DFT results

## CaPtH4 (Immm), (100) surface, 3.9 Å film
HISS+SOC results
computed Eg: 3.99 eV

## rhombohedral Sc₈As₃PSe₄ (R-3m)
DFT (PBEsol) results
computed Eg: 0.00 eV

## trigonal TaMoN₂ (P-3m1)
r2SCAN meta-GGA results
computed Eg: 0.00 eV

## monoclinic ordered Co₃Al₁.₅Ga₂.₅ (Pm)
HISS results
computed Eg: 0.00 eV

## HgGeSe (Pmn21)
HSE12 results
computed Eg: 0.00 eV

## hexagonal Hf₆GeAs₂ (P-62m)
HSE12s results
computed Eg: 0.00 eV

## tetragonal KAgSe (1 0 0) (P4/nmm), d_slab = 4.4 Å
DFT (PBEsol) results
computed Eg: 0.44 eV

## Ba2SiSe5 (Cm)
DFT-LDA results
computed Eg: 0.80 eV

## HfSnO4 (P2/c), (001) surface, 10.5 Å film
HISS results
computed Eg: 5.02 eV

## Zr₂FeIn, slab model of the (110) surface, film thickness ~9 Å, plane indexed on the ordered lattice
HSE06 hybrid DFT results
computed Eg: 0.00 eV

## tetragonal Zr₂PtSi₂ (1 0 0) (P4/mbm), d_slab = 6.3 Å
HSE06 hybrid DFT results
computed Eg: 0.29 eV

## Pd2Au12AlIn (Cmmm)
HSE06 hybrid DFT results
computed Eg: 0.00 eV

## monoclinic ScCuSe₂ (0 0 1) (C2/m), d_slab = 11.7 Å
HSE06 hybrid DFT results
computed Eg: 1.77 eV

## tetragonal MgInAl (1 0 0) (P4/nmm), d_slab = 7.7 Å
r2SCAN+rVV10 results
computed Eg: 0.00 eV

## V3Mo2Rh (P4/mmm), (101) surface, 11.5 Å film
HSE06 hybrid DFT results
computed Eg: 0.00 eV

## tetragonal Mo₂RuCu (P4mm)
HISS results
computed Eg: 0.00 eV

## rhombohedral CsTcF₆ (R-3m)
rSCAN results
computed Eg: 0.00 eV

## tetragonal TaAu₄ (I4/mmm)
HSE12s results
computed Eg: 0.00 eV

## orthorhombic ZrSSe (Pmn2₁), free-standing 2D crystal, 3 layers thick
HSE06+D3 results
computed Eg: 1.42 eV
experimental value: bulk ZrSSe (alloy, P-3m1): band gap 1.32 eV (optical absorption)

## RhNiCuGa (F-43m), (110) surface, 10.2 Å film
HSE06 hybrid DFT results
computed Eg: 0.00 eV

## RuRh, (10-11) film, about 9 Å thick ({20-21} on the underlying hexagonal axes), with Pt for the outermost Rh
HSE06 hybrid DFT results
computed Eg: 0.00 eV

## tetragonal SrMg₂Ag₄ (1 0 0) (I4/mmm), d_slab = 7.2 Å
HSE06 hybrid DFT results
computed Eg: 0.00 eV

## tetragonal InSb₂O₄Br (P4/mmm)
optB88-vdW results
computed Eg: 0.90 eV

## orthorhombic Cu₂GeSe₃ (copper germanium selenide) (Cmc2₁)
HSE06 hybrid DFT results
computed Eg: 0.94 eV
experimental value: Cu2GeSe3 (diamond type): band gap 0.8 eV

## fluorite-type PtSn₂ (1 1 0), d_slab = 6.8 Å
HSE06 hybrid DFT results
computed Eg: 0.00 eV

## rhombohedral Ru₅Ni (10-10) (R32), d_slab = 4.0 Å
BEEF-vdW results
computed Eg: 0.00 eV

## TiPd, slab model of the (010) surface, ~11 Å thick, indexed on the ordered crystal's axes, outermost Pd replaced by Au
HSE06 hybrid DFT results
computed Eg: 0.00 eV

## tetragonal YMnAu₄ (1 1 0) (P4/mmm), d_slab = 10.0 Å
HSE06 hybrid DFT results
computed Eg: 0.00 eV

## monoclinic Ta₂SnO₆ (1 1 0) (C2/m), d_slab = 10.6 Å
r2SCAN+rVV10 results
computed Eg: 2.94 eV

## monoclinic NaLiZnSe₂ (0 1 0) (C2/m), d_slab = 4.0 Å
HSE06 hybrid DFT results
computed Eg: 3.31 eV

## hexagonal Ti₅Co (P6₃/mmc)
HSE06 hybrid DFT results
computed Eg: 0.00 eV

## orthorhombic ScNiAl₂ (0 0 1) (Cmcm), d_slab = 6.6 Å
HSE06 hybrid DFT results
computed Eg: 0.00 eV